Calculated properties

At the LAK level, tetragonal lithium tetraborate (Li2B4O7) (space group I41cd) shows a formation energy of -2.56 eV per atom. Measurements on it find a formation enthalpy of -804 kcal/mol (298 K).

According to BLYP, hexagonal Yb2Ni12P7 (space group P-6) has a formation energy of -0.58 eV per atom.

At the B3LYP level, hexagonal lutetium manganite (LuMnO3) (space group P63cm) shows a formation energy of -3.04 eV per atom.

At the PBE0 level, monoclinic strontium magnesium fluoride (SrMgF4) (space group P21) shows a formation energy of -3.88 eV per atom.

According to vdW-DF3-opt2, cubic HoIr (space group Pm-3m) has a formation energy of -0.90 eV per atom. In experiments on HoIr (Pm-3m), the formation enthalpy is -161 kJ/mol (298 K, high temperature calorimetry).

At the r²SCAN+D4 level, C15 GdIr2 shows a formation energy of -0.83 eV per atom. Measurements on GdIr2 (Fd-3m) find a formation enthalpy of -210 kJ/mol (powder, direct synthesis calorimetry).

According to B3LYP, cubic Sc2O3 (space group Ia-3) has a formation energy of -3.93 eV per atom. Experimentally, it has a formation enthalpy of -1906 kJ/mol (C-type).

At the HSEsol level, BaTi5O11 (space group P21/c) shows a formation energy of -3.33 eV per atom.

At the HSEsol level, cotunnite-type thorium disulfide shows a formation energy of -2.28 eV per atom. In experiments on it, the formation enthalpy is -626 kJ/mol (298.15 K).

According to DFT-PBE, rock salt manganese(II) oxide (space group Fm-3m) has a formation energy of -1.25 eV per atom. Experiment gives it a formation enthalpy of -385.22 kJ/mol (manganosite, 298 K, calorimetry).

According to SCAN, B2 IrAl (space group Pm-3m) has a formation energy of -1.21 eV per atom. As measured, it has a formation enthalpy of -185.5 kJ/mol (powder, direct synthesis calorimetry).

At the PET-OMATPES (a learned potential that was trained on r²SCAN), at its own relaxed structure and not DFT's level, tetragonal Nb5Ga3 (space group I4/mcm) shows a formation energy of -0.41 eV per atom. In the lab, Nb5Ga3 (I4/mcm) shows a formation enthalpy of -212 kJ/mol (powder, high-temperature direct synthesis calorimetry).

At the r²SCAN+rVV10 level, anatase (titanium dioxide) shows a formation energy of -3.37 eV per atom. As measured, TiO2 (I41/amd) has a formation enthalpy of -939.7 kJ/mol (anatase, 298 K).

At the HSEsol level, monoclinic CeWO4Cl (space group Pc) shows a formation energy of -2.75 eV per atom.

At the optB86b-vdW level, L12 CrPt3 shows a formation energy of -0.24 eV per atom.

According to r²SCAN+D3, calcite-type manganese carbonate (remark: D3 may have made this false) has a formation energy of -1.78 eV per atom. As measured, it has a formation enthalpy of -894.1 kJ/mol (hexagonal).

According to DFT-PBEsol, MnP-type PdGe (space group Pnma) has a formation energy of -0.51 eV per atom.

At the DFT-r2SCAN level, tetragonal nickel tantalate (NiTa2O6) (space group P42/mnm) shows a formation energy of -2.69 eV per atom.

According to MACE-MPA-0 (a learned potential that was trained on PBE), at its own relaxed structure and not DFT's, cubic Ni2TaAl (space group Fm-3m) has a formation energy of -0.44 eV per atom.

According to B3LYP, trigonal ZrSeS (space group P3m1) (remark: it relaxed far from the starting structure) has a formation energy of -1.71 eV per atom.

According to B3LYP, orthorhombic Ba3ThSe7 (space group Imm2) has a formation energy of -1.90 eV per atom.

According to revTPSS, zinc blende cadmium sulfide (space group F-43m) has a formation energy of -0.58 eV per atom. As measured, CdS (F-43m) has a formation enthalpy of -148 kJ/mol, or -0.765 eV per atom (give or take 0.022, at 298 K, by oxide melt solution calorimetry).

At the r²SCAN+D4 level, 9R-barium ruthenate (space group R-3m) shows a formation energy of -2.08 eV per atom.

According to rVV10, o-lithium borohydride has a formation energy of -0.38 eV per atom. As measured, it has a formation enthalpy of -190 kJ/mol (at 298 K, by solution calorimetry).